{"formula": "orthorhombic Li3 O4 Rh1", "sg": "Cmmm, #65", "xc": "OFR2", "remark": "not the ground state", "mean atomic volume [Å³/atom]": 8.7}
{"formula": "orthorhombic As2 Ga1 In2 P1", "sg": "Imm2, #44", "xc": "r2SCAN", "mean atomic volume [Å³/atom]": 25.5}
{"formula": "AlHCl", "sg": "I4/mmm", "xc": "PBEsol", "mean atomic volume [Å³/atom]": 22.4}
{"formula": "cubic Bi1 Ir1 Ti6", "sg": "Pm-3, #200", "case": "+1% biaxial strain parallel to (001)", "xc": "HSE06", "mean atomic volume [Å³/atom]": 17.0}
{"formula": "tetragonal Au2 Ni1 Zn3", "sg": "P4/mmm, #123", "xc": "r2SCAN", "mean atomic volume [Å³/atom]": 14.3}
{"formula": "monoclinic Pt1 S1 Se3 Ti1", "sg": "Pm, #6", "case": "+1.5% biaxial strain parallel to (100)", "xc": "r2SCAN+D3(BJ)", "mean atomic volume [Å³/atom]": 21.2}
{"formula": "rhombohedral Al5 As4 Bi3 In2", "sg": "R3m, #160", "xc": "HISS", "mean atomic volume [Å³/atom]": 27.7}
{"formula": "rhombohedral ordered Cd0.25Hg0.75Se", "sg": "R3m, #160", "case": "under 0.5 GPa", "xc": "HSE06", "mean atomic volume [Å³/atom]": 29.1}
{"formula": "rhombohedral ordered Sn0.5Ge0.125Si0.375", "sg": "R3m, #160", "xc": "HISS", "mean atomic volume [Å³/atom]": 27.1}
{"formula": "orthorhombic ordered YHf0.5Ti1.5Ir2", "sg": "C222, #21", "case": "under uniaxial strain of -0.8% in the [100] direction", "xc": "r2SCAN", "mean atomic volume [Å³/atom]": 19.8}
{"formula": "tetragonal As1 Ni6 Si1", "sg": "P4/mmm, #123", "xc": "r2SCAN+rVV10", "mean atomic volume [Å³/atom]": 10.7}
{"formula": "hcp Ag", "sg": "P63/mmc", "case": "-1% biaxial strain in the (11-20) plane", "xc": "PET-OMat-S (machine-learned potential)", "mean atomic volume [Å³/atom]": 17.7, "measured": "unstrained Ag (P63/mmc): volume = 17.81 Å³/atom (diffraction)"}
{"formula": "WPdNi4", "sg": "F-43m", "xc": "r2SCAN+rVV10", "mean atomic volume [Å³/atom]": 11.7}
{"formula": "LuTi2Ga4", "sg": "I4/mmm", "case": "+3.6% uniaxial strain along [001]", "xc": "r2SCAN+D3(BJ)-ATM", "mean atomic volume [Å³/atom]": 17.3}
{"formula": "orthorhombic ordered LaNi4Si0.5Ge0.5", "sg": "Immm, #71", "xc": "SevenNet-0 (machine-learned potential)", "mean atomic volume [Å³/atom]": 14.6}
{"formula": "tetragonal Fe2 Ta1 Zr1", "sg": "P4/mmm, #123", "xc": "rMS-RPBEl", "mean atomic volume [Å³/atom]": 15.1}
{"formula": "SbInS3", "sg": "P21/m", "xc": "PET-OMAD-S (machine-learned potential)", "mean atomic volume [Å³/atom]": 23.8}
{"formula": "HfTi5Fe4Ni2", "sg": "I4/mmm", "xc": "PBEsol", "mean atomic volume [Å³/atom]": 13.1}
{"formula": "CsZnAs", "sg": "P63/mmc", "xc": "r2SCANh", "mean atomic volume [Å³/atom]": 30.7}
{"formula": "orthorhombic ordered Zr0.5Ti0.5GeO4", "sg": "Immm, #71", "case": "under 2.5 GPa", "xc": "r2SCAN", "mean atomic volume [Å³/atom]": 10.4}
{"formula": "tetragonal Ba1 F1 La1 S2", "sg": "P4/nmm, #129", "case": "-0.5% biaxial strain parallel to (100)", "xc": "r2SCAN+D4", "mean atomic volume [Å³/atom]": 25.8}
{"formula": "rhombohedral Cu1 La1 O3", "sg": "R-3c, #167", "xc": "r2SCAN+D3(BJ)", "mean atomic volume [Å³/atom]": 11.3, "measured": "volume = 11.54 Å³/atom (diffraction)"}
{"formula": "tetragonal C1 Hf2 N1", "sg": "P4/nmm, #129", "xc": "LAK", "mean atomic volume [Å³/atom]": 12.2}
{"formula": "tetragonal ordered Zn0.5Cd0.5S", "sg": "P4/mmm, #123", "xc": "SevenNet-0 (machine-learned potential)", "mean atomic volume [Å³/atom]": 18.9}
{"formula": "triclinic Al2 Se1 Te3 Zn1", "sg": "P1, #1", "xc": "PET-MAD-S 1.6+D3(BJ) (machine-learned potential)", "mean atomic volume [Å³/atom]": 28.6}
{"formula": "monoclinic ordered Mg0.5Zn0.5Se0.75Te0.25", "sg": "Cm, #8", "xc": "PBEsol", "mean atomic volume [Å³/atom]": 21.9}
{"formula": "orthorhombic Cu2 Ge1 Hg1 Se2 Te2", "sg": "Fmm2, #42", "xc": "LDA", "mean atomic volume [Å³/atom]": 24.9}
{"formula": "trigonal La3 Se6 Y1", "sg": "P3m1, #156", "xc": "r2SCAN", "mean atomic volume [Å³/atom]": 29.5}
{"formula": "monoclinic C1 N3 Zr4", "sg": "Pm, #6", "xc": "HSE06", "mean atomic volume [Å³/atom]": 13.7}
{"formula": "cubic F6 Rb1 Ta1", "sg": "Fm-3m, #225", "case": "under uniaxial strain of +1% in the [001] direction", "xc": "r2SCAN+D3(BJ)-ATM", "mean atomic volume [Å³/atom]": 26.2}
{"formula": "orthorhombic Al1 N3 Sc2", "sg": "Immm, #71", "xc": "PBEsol", "mean atomic volume [Å³/atom]": 10.3}
{"formula": "tetragonal ordered Mg0.25Cd0.25Hg0.5Te", "sg": "I-42m, #121", "xc": "r2SCAN", "mean atomic volume [Å³/atom]": 35.0}